Q: What does r2SCAN give for MgAl in Pmmm?
A: The volume is 18.9 Å³ per atom.

Q: What does PBEsol give for KSr₂Nb₃O₁₀ in P4/mmm?
A: The volume is 14.5 Å³ per atom.

Q: What does PBEsol give for RbKBaSnI₆ in R3?
A: The volume is 48.1 Å³ per atom.

Q: What does HSE06 give for ScHfN in P-6m2?
A: The volume is 15.5 Å³ per atom.

Task: estimate the EAM (force field) result for Ti₂PdAl₃ in R-3m (remark: doubtful: it relaxed to a cell whose proportions differ from the given one's by over 8%).
Answer: volume 17.0 Å³ per atom

Q: What does r2SCAN give for GaAl₅N₆ in P31m?
A: The volume is 10.6 Å³ per atom.

Task: estimate the r2SCAN result for Rb2NiBr5 in I4mm.
Answer: volume 34.4 Å³ per atom

Q: What does PBEsol give for ordered Rb₀.₈K₀.₂H in R-3m?
A: The volume is 25.2 Å³ per atom.

Task: estimate the r2SCAN result for ordered Sc₀.₅In₀.₅N in R3m ((0001) in-plane biaxial strain of -1.5%).
Answer: volume 14.8 Å³ per atom

Q: What does Stillinger-Weber (force field) give for CdHgZn₂Te₄ in Cm?
A: The volume is 31.0 Å³ per atom.

Q: What does HSE06 give for HgSnBiAs in I2₁2₁2₁?
A: The volume is 33.0 Å³ per atom.

Task: estimate the LDA result for NiCuP2 in P-3m1.
Answer: volume 12.7 Å³ per atom

Task: estimate the PBEsol result for ordered Hf₀.₇₅Zr₀.₂₅O₂ in I-42m.
Answer: volume 10.9 Å³ per atom

Task: estimate the PBEsol result for Ba₂Er₂O₅ in C2/m ((010) in-plane biaxial strain of +2.25%).
Answer: volume 17.0 Å³ per atom

Q: What does PET-MAD-S 1.6 (machine-learned potential) give for BaPb₃S₄ in Cmmm (-1.6% uniaxial deformation along [010])?
A: The volume is 28.0 Å³ per atom.

Q: What does MEAM (force field) give for Pd in Fm-3m?
A: The volume is 14.7 Å³ per atom.
When Pd (Fm-3m) is measured, the volume is 14.71 Å³/atom (diffraction).

Task: estimate the EAM (force field) result for PtPdAl₂ in Fm-3m.
Answer: volume 15.5 Å³ per atom

Task: estimate the PET-OMat-S (machine-learned potential) result for ordered Sn₀.₅Si₀.₅O₂ in Cmmm.
Answer: volume 10.2 Å³ per atom

Q: What does PBEsol give for AgHg₂GaSe₂S₂ in Fmm2?
A: The volume is 24.7 Å³ per atom.

Task: estimate the HSE12 result for Sr₂CuO₃ in Immm ((001) in-plane biaxial strain of +2.4%).
Answer: volume 14.9 Å³ per atom
Experimentally, unstrained Sr2CuO3 (Immm) has a volume of 14.54 Å³/atom (diffraction).

Task: estimate the r²SCAN+SOC result for In3GaAl2N6 in P3m1.
Answer: volume 13.1 Å³ per atom

Task: estimate the r2SCAN result for Sc2CaSnO6 in R3.
Answer: volume 12.4 Å³ per atom

Q: What does PBEsol give for Sc2CH2 in P-3m1 (+1% biaxial strain in the (0001) plane)?
A: The volume is 10.6 Å³ per atom.

Q: What does MACE-MPA-0 (machine-learned potential) give for TaMo₅ in Cmmm?
A: The volume is 16.1 Å³ per atom.